Computed values

Crystal, Space group, Case, Method, Remark, Result, measured
MoIr₅, Cmmm, at 12 GPa, r2SCAN+SOC, -, average DOS within approximately ±0.2 eV of the Fermi level 0.666 states/eV per atom, -
ordered Sn₀.₇₅Si₀.₂₅O₂, Cmmm, -, DFT (PBEsol), -, mean atomic volume 11 Å3/atom, -
ZrTa2Rh9, P-3m1, +1% uniaxial strain along [11-20], vdW-DF3-opt2, -, average DOS within approximately ±0.4 eV of the Fermi level 0.706 states/eV per atom, -
Ag₃BiTe₄, I4̄2m, -, DFT (PBEsol), without LO-TO splitting, top zone-centre optical mode 148 cm⁻¹, -
InGa₄N₂As₃, R3m, -, AM05, -, average DOS within approximately ±0.2 eV of the Fermi level 0.092 states/eV per atom, -
BaBiO2Br, I4mm, -, r2SCAN meta-GGA, -, "lowest optical phonon frequency at Γ (imaginary shown as negative) 64.46 cm⁻¹; relative permittivity ε_r (electronic contribution, averaged over directions) 4.586; mean long-wavelength refractive index 2.142; refractive index difference n_e − n_o -0.222", -
BeCdZn₂S₄, R3m, -3% isotropic strain within the (0001) plane, MGGAC, -, calculated band gap 2.5 eV, -
SrMgMnPt2, I-4m2, -, DFT (PBEsol), not the ground state, mean atomic volume 20 Å3/atom, -
Ba₃SrNb₂O₉, P3̄m1, -2.4% isotropic strain within the (0001) plane, DFT (PBEsol), -, mean atomic volume 15 Å3/atom, unstrained Ba3SrNb2O9 (P63/mmc): volume = 16.33 Å³/atom (diffraction)
VWIrAu, Pmmm, -, PET-OMat-S (machine-learned potential), without LO-TO splitting, top zone-centre optical mode 222 cm⁻¹, -
Ta₂W₃Ti₂, R3̄m, -, HSE06 hybrid DFT, -, calculated band gap 0.0 eV, -
Mg₂FeH₆, Fm3̄m, at 5 GPa, DFT-LDA, doubtful, orientationally averaged effective hole mass (harmonic average) 6.931 m_0, -
CdB₂O₄, Cccm, -1.6% [100] uniaxial strain, DFT (PBEsol), without LO-TO splitting, top zone-centre optical mode 1251 cm⁻¹, -
KLaS₂, R3̄m, +1.5% [11̄00] uniaxial strain, PBEsol+D3, without LO-TO splitting, top zone-centre optical mode 240 cm⁻¹, -
Sr₄SnAs, Cmcm, -, PET-OMAD-S (machine-learned potential), -, lowest optical phonon frequency at Γ (imaginary shown as negative) -27.21 cm⁻¹, -
Mg₄Pt₃AuGa₂, C2, -, r2SCAN meta-GGA, -, mean atomic volume 18 Å3/atom, -
Sc2InGa2N5, I4mm, on the lattice of Sc2InAl2N5, HSE06 hybrid DFT, -, calculated min. direct gap 2.053 eV, -
gamma-H₄NBr, -, -0.75% [100] uniaxial strain, HSE06+D3, -, mean atomic volume 11 Å3/atom, unstrained H4NBr (P4/nmm): volume = 11.70 Å³/atom (diffraction)
MgScPdIn, F-43m, -, DFT (PBEsol), -, lowest optical phonon frequency at Γ (imaginary shown as negative) 71.86 cm⁻¹; λ_ep 0.615; electron mean free path at 300 K 4.550 nm, -
CuO, P4₂/mmc, -1.2% [001] uniaxial strain, SCAN, -, average DOS within approximately ±0.2 eV of the Fermi level 0.526 states/eV per atom; Fermi-surface average of v_F 3.134 10⁵ m/s, -
ZrNi₂Si₂, I4/mmm, -, r2SCAN meta-GGA, -, ΔH_f -0.8 eV per atom, -
CdTiSeO₆, P312, -, B3LYP, -, "C33 143.9 GPa; C44 30.46 GPa; ν_VRH 0.326; speed of sound (longitudinal, polycrystalline) 6.069 km s⁻¹; isotropic aggregate V_S 3.082 km s⁻¹; elastic Debye temperature θ_D 450.7 K", -
ordered AgIn₀.₅Al₀.₅Se₂, I4̄, -, r2SCAN meta-GGA, -, mean atomic volume 26 Å3/atom, -
h-BN, P63/mmc, +4.5% shear strain between [1-100] and [0001], vdW-DF3-opt2, -, lowest optical phonon frequency at Γ (imaginary shown as negative) 48.93 cm⁻¹, -